Simulation summary

Q: What does HSE12 give for CuAg2SbTe4 (Cmmm, #65)?
A: The electronic density of states near the Fermi level (within about 0.4 eV) is 0.372 states/eV per atom and the highest zone-center phonon frequency of the computed cell is 143.2 cm^-1.

Task: estimate the PBEsol+U result for EuIrCuZn (R3m, #160).
Answer: magnetic moment per atom 1.77 Bohr magnetons per atom

Q: What does HSE give for D019 MoIr3 (-0.75% biaxial strain in the (0001) plane)?
A: The atomic volume is 14.0 Å^3/atom.
As measured, unstrained MoIr3 (P63/mmc) has a volume of 14.29 Å³/atom (diffraction).

Q: What does GGA-PBEsol give for Ba4YLu3O10 (C2, #5)?
A: The ε_s is 17.5.

Task: estimate the GGA-PBEsol result for WNbC2 (Pmm2, #25).
Answer: atomic volume 10.8 Å^3/atom

Task: estimate the r²SCAN+rVV10 result for SnPbGe2Te6 (P312, #149) (+1% biaxial strain in the (0001) plane, other dimensions held).
Answer: electronic density of states near the Fermi level (within about 0.2 eV) 0.268 states/eV per atom, strain-induced change in total energy 1.419 meV/atom and mean biaxial stress (tension positive) 0.733 GPa

Task: estimate the SOGGA result for TiNbMoCu5 (P4/mmm, #123).
Answer: atomic volume 13.1 Å^3/atom

Q: What does LAK give for Li2YScI8 (C2/m, #12) (remark: doubtful)?
A: The average electron effective mass is 1.10 m_0.